Simulation summary

Calculations on double perovskite BYNO with HSE yield a calculated Eg^dir of 4.55 eV, a ρ_calc of 6.11 g/cm3 and an E_compound − E_competing phases of -46 meV atom⁻¹. In the lab, it shows a band gap of 3.8 eV (powder, diffuse reflectance) and a density of 6.11 g/cm³.
With r²SCAN, we obtain for dolomite calcium magnesium carbonate in No. 148 a calculated Eg^dir of 6.24 eV.
With r²SCAN, we obtain for Mn2NbVO6 in R3 a calculated Eg^dir of 0.86 eV.
Calculations on ScPaF8 in P-42c with HSE yield a calculated Eg^dir of 6.19 eV.
Calculations on CsNbMo2Te3 in P21/m with HSE yield a calculated Eg^dir of 0.44 eV.
With HSE, we obtain for Sr2ScOsO6 in No. 12 a calculated Eg^dir of 2.16 eV.
With r²SCAN, we obtain for BN in P63/mmc a calculated Eg^dir of 5.31 eV. When BN (hexagonal (layered), P63/mmc) is measured, the smallest direct gap is 6.42 eV (film, 300 K, photocurrent excitation spectroscopy).
With HSE, we obtain for CaSnSe2 in R-3m a calculated Eg^dir of 1.45 eV, a ρ_calc of 4.84 g/cm3 and an E_compound − E_competing phases of 68 meV atom⁻¹.